Compound; Symmetry; System; Functional; Remark; Result; measured
FePb2; P42/mnm; -; MACE-MPA-0 (machine-learned potential); not the ground state; lowest optical phonon at the zone centre (negative if imaginary) 27.86 cm⁻¹; -
trigonal LaZrCo₂Si₂; P3̄m1; -; PBEsol; -; lowest optical phonon at the zone centre (negative if imaginary) 91.11 cm⁻¹; -
tetragonal Cs₂GeCl₅Br; I4mm; -; r2SCAN; -; lowest optical phonon at the zone centre (negative if imaginary) 48.90 cm⁻¹; -
orthorhombic In₂Al₃As₃Sb₂; Imm2; -; r2SCAN; -; "lowest optical phonon at the zone centre (negative if imaginary) 38.29 cm⁻¹; mean lattice thermal conductivity at 300 K 12.44 W/(m K); mean lattice thermal conductivity at 300 K with a single isotope of each element 12.53 W/(m K)"; -
tetragonal W₅Mo₄; I4/mmm; -; PBEsol; -; lowest optical phonon at the zone centre (negative if imaginary) 119.2 cm⁻¹; -
orthorhombic LaAlO₃ (lanthanum aluminate); Imma; same cell size and shape as YAlO₃; PBEsol; -; "lowest optical phonon at the zone centre (negative if imaginary) -26.20 cm⁻¹; mean electronic relative permittivity 4.826; long-wavelength refractive index (mean over directions) 2.197"; "unstrained LaAlO3 (R-3c): refractive index 2 (at 1240 nm, spectroscopic ellipsometry); unstrained LaAlO3 (phase not stated): electronic permittivity 4"
cubic In₃AlN₄; P4̄3m; -; PBEsol; -; "lowest optical phonon at the zone centre (negative if imaginary) 118.7 cm⁻¹; mean lattice thermal conductivity at 300 K 70.30 W/(m K); mean lattice thermal conductivity at 300 K with a single isotope of each element 71.27 W/(m K)"; -
monoclinic TaRh; P2₁/m; -; PBEsol; -; "lowest optical phonon at the zone centre (negative if imaginary) 78.08 cm⁻¹; electron-phonon coupling constant λ 0.523; electrons' mean free path at 300 K 5.627 nm"; -
rhombohedral CaAl₂S₄ (calcium thioaluminate); R3̄m; sheared by +4.5% between the [11̄00] and [0001] axes; rVV10; -; lowest optical phonon at the zone centre (negative if imaginary) 53.09 cm⁻¹; -
tetragonal BaLuO₂Cl; P4mm; -; PET-MAD-S 1.6+D3(BJ) (machine-learned potential); -; "lowest optical phonon at the zone centre (negative if imaginary) 105.8 cm⁻¹; mean lattice thermal conductivity at 300 K 7.974 W/(m K); lattice thermal conductivity across the c axis at 300 K 10.89 W/(m K); lattice thermal conductivity along the c axis at 300 K 2.147 W/(m K); mean lattice thermal conductivity at 300 K with a single isotope of each element 8.004 W/(m K)"; -
cubic HfRuRhGa; F4̄3m; -; LDA; -; lowest optical phonon at the zone centre (negative if imaginary) 176.1 cm⁻¹; -
orthorhombic Al₃BP₄; Amm2; -; r2SCAN; -; "lowest optical phonon at the zone centre (negative if imaginary) 111.4 cm⁻¹; mean lattice thermal conductivity at 300 K 38.76 W/(m K); mean lattice thermal conductivity at 300 K with a single isotope of each element 38.88 W/(m K)"; -
orthorhombic Ca₃SiF₂; Cmcm; -; PET-MAD-S 1.6 (machine-learned potential); -; lowest optical phonon at the zone centre (negative if imaginary) 58.10 cm⁻¹; -
cubic TiRuRhMg; F4̄3m; -; LDA; -; lowest optical phonon at the zone centre (negative if imaginary) 187.7 cm⁻¹; -
CdZrZn2; P4/mmm; on the lattice of MgZrZn2; r2SCAN; -; lowest optical phonon at the zone centre (negative if imaginary) 96.95 cm⁻¹; -
NiSbTe; P3m1; -; optB88-vdW; -; lowest optical phonon at the zone centre (negative if imaginary) 93.46 cm⁻¹; -
rhombohedral Ag₃Si₂; R3̄m; -; PBEsol; -; lowest optical phonon at the zone centre (negative if imaginary) 53.64 cm⁻¹; -
L21 TiCu₂Al; -; +1.6% (001) biaxial strain, out-of-plane dimension fixed; PET-OMat-S (machine-learned potential); -; lowest optical phonon at the zone centre (negative if imaginary) 130.9 cm⁻¹; -
orthorhombic TaPt₂; Immm; at 3 GPa; r2SCAN; -; lowest optical phonon at the zone centre (negative if imaginary) 110.2 cm⁻¹; -
BP; P42/mnm; -; r2SCAN; -; lowest optical phonon at the zone centre (negative if imaginary) 96.27 cm⁻¹; -
MgCN2; R-3m; -; PBEsol; -; "lowest optical phonon at the zone centre (negative if imaginary) 256.4 cm⁻¹; mean lattice thermal conductivity at 300 K 23.97 W/(m K); lattice thermal conductivity across the c axis at 300 K 22.65 W/(m K); lattice thermal conductivity along the c axis at 300 K 26.61 W/(m K); mean lattice thermal conductivity at 300 K with a single isotope of each element 24.71 W/(m K)"; -
hexagonal ZrLiSi; P6̄m2; -; HSE06; -; lowest optical phonon at the zone centre (negative if imaginary) 173.8 cm⁻¹; -
rhombohedral Hg₃ZnSe₄; R3m; +2% (112̄0) biaxial strain, out-of-plane dimension fixed; PBEsol; -; lowest optical phonon at the zone centre (negative if imaginary) 22.17 cm⁻¹; -
trigonal TiSi₂C₃; P3m1; same cell size and shape as TaSi₂C₃; PBEsol; -; lowest optical phonon at the zone centre (negative if imaginary) 130.7 cm⁻¹; -